First-principles data

Compound	Space group	Theory	Remark	Result	lab value
W4MoC4	I4/m	PBEsol	-	density of states within about 0.2 eV of the Fermi energy 0.527 states/eV per atom; G_VRH 173.8 GPa; aggregate Young's modulus Y (VRH) 440.0 GPa; elastic stiffness constant C11 660.4 GPa; elastic stiffness constant C12 245.5 GPa; elastic stiffness constant C13 88.00 GPa	-
orthorhombic CuGeO3	Pmma	r2SCAN+D3(BJ)	not the ground state	volume per atom 11.7 Å³ per atom	volume = 11.98 Å³/atom (diffraction)